Compound & Symmetry & System & Theory & Remark & n & Linear birefringence & experiment \\
\hline
columbite MnNb2O6 & - & after r2SCAN+U structural relaxation & HSE06 & on the structure from r²SCAN+U, of the electrons alone, at long wavelengths & 2.20 & 0.109 & - \\
orthorhombic TbFeO3 & Pnma & - & HSE06+D3 & of the electrons alone, at long wavelengths & 2.24 & 0.0470 & - \\
trigonal Mg4Nb2O9 & P-3c1 & - & HSE06+D3 & of the electrons alone, at long wavelengths & 1.91 & 0.0225 & - \\
rock salt LiCl & Fm-3m & r2SCAN-optimized structure & r2SCAN with independent particles and r2SCAN's gap, at 589 nm & - & 1.76 & 0.000 & refractive index 1.662 (at 589.3 nm, immersion method) \\